Compound; Space group; Case; Method; G [GPa]; Tensile modulus [GPa]; expt.
tetragonal ZrPd2S4; No. 88; -; r2SCAN; 38; 103; -
orthorhombic NiYC2; No. 38; -; r2SCAN; 104; 259; -
tetragonal RuCaSi; No. 129; -; r2SCAN; 48; 118; -
cubic ZnRh2Tb; No. 225; -; PBE; 41.7; 113; -
monoclinic Be2Cu3B2S7; No. 5; -; PBE; 53; 135; -
hexagonal Be2Mn; No. 194; non-spin-polarized; r2SCAN; 181; 417; -
monoclinic Al2CaO4; No. 11; -; r2SCAN; 83; 212; -
tetragonal Heusler GaMnPt2; -; -; r2SCAN; 56; 154; -
V3Zn5Al4; I4/mmm; -; r2SCAN; 87; 211; -
Cs2CdTiTe4; I-42m; -; r2SCAN; 10; 25; -
half-Heusler TiNiPb; F-43m; -; r2SCAN; 62; 159; -
Na2Ni5Co2O14; P-3; -; r²SCAN+rVV10; 36; 96; -
orthorhombic SnAgSc; No. 62; non-spin-polarized; r2SCAN; 39; 102; -
YPd2Ge2; I4/mmm; -; r2SCAN; 40; 108; -
NaBi(BO3)2; R-3; -; r2SCAN; 41.8; 104; -
V3AuC; Pm-3m; -; r2SCAN; 128.2; 315; -
monoclinic CoMnO4H; No. 6; -; r²SCAN+rVV10; 146; 358; -
WC-type NbN; No. 187; -; PBE; 212; 520; "NbN (hexagonal epsilon, P63/mmc): shear modulus = 201 GPa (ceramic, 300 K, ultrasonic measurements); NbN (hexagonal): Young's modulus = 480 GPa"
hexagonal CdAuPd6; No. 187; -; r2SCAN; 44; 122; -
YGaSi; I-4m2; -; r2SCAN; 59; 147; -
cubic AuRbI2; No. 205; -; r²SCAN+rVV10; 3; 7; -
orthorhombic CoP2; No. 58; non-spin-polarized; PBE; 113; 276; -
monoclinic Zn4CuAs3; No. 8; -; r²SCAN+rVV10; 28; 73; -
WCrRe2B2; Fmm2; -; r2SCAN; 160; 414; -
trigonal Zr2ScP3; No. 164; -; r2SCAN; 81; 200; -
hexagonal PbNiY2P; No. 194; -; r2SCAN; 41; 106; -
orthorhombic CdRaNa2As2; No. 26; -; r²SCAN+rVV10; 14; 37; -
tetragonal CrAl2Te4; No. 87; -; r2SCAN; 18; 41; -
monoclinic Pb2SeO4F2; No. 15; -; r²SCAN+rVV10; 19; 53; -
LuMnSi2; I41/amd; -; r2SCAN; 76; 189; -
MAX-phase GaV2N; -; -; r2SCAN; 106; 265; -
tetragonal Ga4ZnPtHf; No. 123; -; r2SCAN; 50; 133; -